Calculated properties

## orthorhombic Hf3Ti2In intermetallic (#65), P = 6 GPa
BLYP results
electronic density of states near the Fermi level (within about 0.2 eV): 1.240 states/eV per atom

## rhombohedral ordered Sn0.4Ge0.6Se0.2Te0.8 (#160), ε_biax = -2.4% in the (11-20) plane
rVV10 results
strain energy: 8.213 meV per atom
average in-plane stress (tensile positive): -1.922 GPa

## tetragonal HfV3N4 (hafnium vanadium nitride) (#139)
hybrid DFT (HSE06) results
calculated bandgap: 0.00 eV

## hexagonal LaIrPt intermetallic (#187)
BLYP results
formation energy per atom: -1.05 eV atom⁻¹

## hexagonal CsLuO2 (cesium lutetium oxide) (#194)
DFT (LDA) results
formation energy per atom: -3.01 eV atom⁻¹

## orthorhombic BaO2 (barium oxide) (#63)
DFT-PBEsol results
average volume per atom: 19.8 Å^3/atom
experimental value: BaO2 (I4/mmm): volume 16.52 Å³/atom (diffraction)

## tetragonal LaCoSi3 (lanthanum cobalt silicide) (#107)
DFT-PBEsol results
out-of-plane (c-axis) ρλ product: 20.57 10⁻¹⁶ Ω m²

## monoclinic TeSe2 (#5), uniaxially strained by -3% along [010], zero transverse strain
PET-OMat-S+D3(BJ) (machine-learned potential) results
remark: doubtful: it relaxed to a cell whose proportions differ from the given one's by over 8%
strain energy: 4.046 meV per atom
uniaxial stress σ (positive in tension): -1.576 GPa

## monoclinic MnNb2O6 (manganese niobium oxide) (#12)
DFT-PBEsol results
reciprocal of the direction-averaged inverse hole effective mass: 1.064 m0
VRH shear modulus G: 42.69 GPa
modulus of elasticity (Hill average): 113.9 GPa
maximum local spin moment: 4.140 Bohr magnetons
Voigt-Reuss-Hill Poisson ratio ν_VRH: 0.334
longitudinal sound velocity vl (polycrystalline): 5.848 km s⁻¹

## rhombohedral La3ScO6 (lanthanum scandium oxide) (#148)
hybrid DFT (HSE06) results
average volume per atom: 16.4 Å^3/atom

## tetragonal ordered Ca3Mg0.5Cd1.5Al (#107)
DFT (r2SCAN) results
a: 5.368 angstrom
unit-cell edge length c: 22.92 angstrom
density: 3.298 g/cm^3
mean nearest-neighbour distance: 3.268 angstrom

## monoclinic ordered CdS0.75Te0.25 (#8), -1.5% [100] uniaxial strain
HSEsol+SOC results
average volume per atom: 26.6 Å^3/atom

## orthorhombic ordered Mg0.25Cd0.75S0.25Te0.75 (#38)
PET-OMat-S (machine-learned potential) results
softest optical mode frequency at q = 0 (negative if unstable): 28.21 cm⁻¹

## W3Te (Pm-3n)
SevenNet-l3i5 (machine-learned potential) results
average volume per atom: 17.3 Å^3/atom

## B1 SrO, ε_biax = -2.4% in the (110) plane
rigid-ion Morse (force field) results
strain energy: 9.013 meV per atom
average in-plane stress (tensile positive): -3.653 GPa

## NaLiAl2O4 (R-3m), 1 + 1 superlattice
TM results
reciprocal of the direction-averaged inverse hole effective mass: 2.016 m0

## trigonal VTi2SiC4 (#156), -0.5% [11-20] uniaxial strain
HSE12s results
electronic density of states near the Fermi level (within about 0.2 eV): 0.195 states/eV per atom
strain energy: 0.257 meV per atom
uniaxial stress σ (positive in tension): -1.390 GPa

## NaIBr6 (R-3)
r2SCAN0+SOC results
calculated smallest valence-to-conduction band gap at the same k-point: 3.173 eV

## orthorhombic Ag2In intermetallic (#63), ε_biax = -0.75% in the (001) plane
DFT (r2SCAN) results
remark: doubtful: the k-mesh, or the interpolation on it, may be too coarse
strain perpendicular to the (001) plane: 0.763 %

## orthorhombic ordered In0.75Ga0.25P0.5As0.5 (#38), [100]–[010] shear strain: +2.25%
hybrid DFT (HSE06) results
mean nearest-neighbour distance: 2.502 angstrom
distance from phosphorus to the closest atom in its first coordination shell: 2.466 angstrom
longest center-to-vertex distance in the P coordination polyhedron: 2.588 angstrom

## Al3NP2 (Imm2), at 5 GPa
DFT (r2SCAN) results
softest optical mode frequency at q = 0 (negative if unstable): 153.2 cm⁻¹

## trigonal TeAsCl (#156)
PET-MAD-S 1.6+D3(BJ) (machine-learned potential) results
remark: without LO-TO splitting
highest Γ-point phonon frequency: 232 cm⁻¹

## tetragonal OsGaTl intermetallic (#107)
PET-OMat-S (machine-learned potential) results
formation energy per atom: 0.46 eV atom⁻¹

## monoclinic ordered TiTa0.5Nb0.5Cu4 (#12), +2% (010) biaxial strain, out-of-plane dimension fixed
DFT-PBEsol results
softest optical mode frequency at q = 0 (negative if unstable): 80.30 cm⁻¹

## rhombohedral Si3Ge11 (#160)
DFT-PBEsol results
calculated smallest valence-to-conduction band gap at the same k-point: 0.326 eV

## rhombohedral SnSe2 (tin selenide) (#166)
vdW-DF3-opt1 results
remark: without LO-TO splitting
highest Γ-point phonon frequency: 241 cm⁻¹

## trigonal BaInP (barium indium phosphide) (#156)
PET-OMAD-S (machine-learned potential) results
c44: 33.51 GPa
Voigt-Reuss-Hill Poisson ratio ν_VRH: 0.258
longitudinal sound velocity vl (polycrystalline): 3.447 km s⁻¹
transverse wave speed cT in a polycrystalline solid: 1.969 km s⁻¹
θD from the mean sound velocity: 209.9 K

## tetragonal HfSc5Ru4Ga2 intermetallic (#139)
DFT (r2SCAN) results
electronic density of states near the Fermi level (within about 0.4 eV): 0.392 states/eV per atom
max. Γ phonon freq. (computed cell): 305.9 cm⁻¹
mixing energy relative to Sc3Ru2Ga and Hf3Ru2Ga in the P4/mmm structure: -50.51 meV per atom

## La2Cr2O3S2 (I4/mmm)
WC results
remark: not the ground state
magnetic moment per atom: 0.86 Bohr magnetons per atom

## SrLaAu2P2 (P-3m1)
DFT-PBEsol results
formation energy per atom: -1.01 eV atom⁻¹

## rhombohedral In4Al3P6As (#160)
hybrid DFT (HSE06) results
formation energy per atom: -0.47 eV atom⁻¹

## tetragonal Mg2ZnSeTe2 (#119)
LAK results
formation energy per atom: -0.98 eV atom⁻¹